[BEEF-vdW] monoclinic K₂CuF₂Br₂ (#12): net spin moment = 0.14 μB/atom
[HSE06] L21 FeCo₂Ga, uniaxial [111] strain of -0.75%: net spin moment = 1.55 μB/atom; vs experimental value: unstrained FeCo2Ga (Fm-3m): saturation moment per atom = 1.29 μB
[HSE06] cubic Ce₃AlN (#221): net spin moment = 0.64 μB/atom
[HSE06] Nd3SrN (Pm-3m) (remark: doubtful: the cells may be in different spin or electronic states, so their differences needn't come from the stated change): net spin moment = 2.36 μB/atom
[WC] L12 TiCo₃ (#221), under biaxial strain of -1.5% in the (001) plane: net spin moment = 0.67 μB/atom
[LDA (VWN)] L12 MnPt₃ (#221), under biaxial strain of +1% in the (111) plane: net spin moment = 1.05 μB/atom; vs experimental value: unstrained MnPt3 (Pm-3m): saturation moment per atom = 1.01 μB
[r2SCAN+rVV10] orthorhombic CoMo₃ (#71): net spin moment = 0.53 μB/atom
[LDA] tetragonal Mn₃Fe₂ (#123): net spin moment = 1.33 μB/atom
[HSE06] tetragonal Ti₃Cu₄ (#139), +2% biaxial (001) strain at constant perpendicular cell length: net spin moment = 0.08 μB/atom
[vdW-DF2] rhombohedral AgFe₂IO₆ (#146): net spin moment = 0.00 μB/atom
[PBEsol] tetragonal dimanganese arsenide (#129), uniaxial [100] strain of +1%: net spin moment = 1.62 μB/atom
[PBEsol+SOC] RhCu3 (Pmmm), on the lattice of AuCu3: net spin moment = 0.01 μB/atom